crystal, symmetry, system, method, average volume per atom [Å^3/atom], expt.
PtTiNb2S8, P3m1, +1.2% biaxial strain in the (0001) plane, r2SCAN+D3(BJ), 19.6, -
In2Mg2IBr3Cl2, No. 69, -, MACE-MPA-0 (machine-learned potential), 29.8, -
Pt4S2Se5Te, P3m1, -, rVV10, 21.7, -
SnAlNaTeSe3, No. 1, at 2 GPa, DFT-PBEsol, 27.5, -
4H-ZnS, P63mc, +2.4% uniaxial strain along [11-20], AM05, 19.6, "unstrained ZnS (4-layer polytype, P63mc): volume = 19.81 Å³/atom (diffraction)"
Sn2NiLaGe, No. 107, -, DFT-HSE06, 22.0, -
ZnK2O2, No. 139, -, PBEsol+D3(BJ), 18.3, -
stannite-type CuMn2InSe4, I-42m, -, r2SCAN+rVV10, 24.3, -
NbSi, No. 63, -, rMS-RPBEl, 15.3, -
ZnCuIrSr, No. 160, under uniaxial strain of -1% in the [1-100] direction, PET-MAD-S 1.6 (machine-learned potential), 21.0, -
titanium(IV) selenide (TiSe2), No. 227, -, r2SCAN+rVV10, 22.1, TiSe2 (P-3m1): volume = 21.60 Å³/atom (diffraction)
Mn2Pt3Cu, P4/mmm, -, DFT-r2SCAN, 14.3, -
Al2La2TeSe3, No. 6, -, DFT-HSE06, 25.5, -
Si6C4SnGe, No. 8, -, DFT (LDA), 14.2, -
ruthenium monoboride (RuB), No. 194, -, DFT-r2SCAN, 10.1, -
zincblende zinc monoselenide, No. 216, -, PET-OMat-S+D3(BJ) (machine-learned potential), 22.7, volume = 22.55 Å³/atom (diffraction)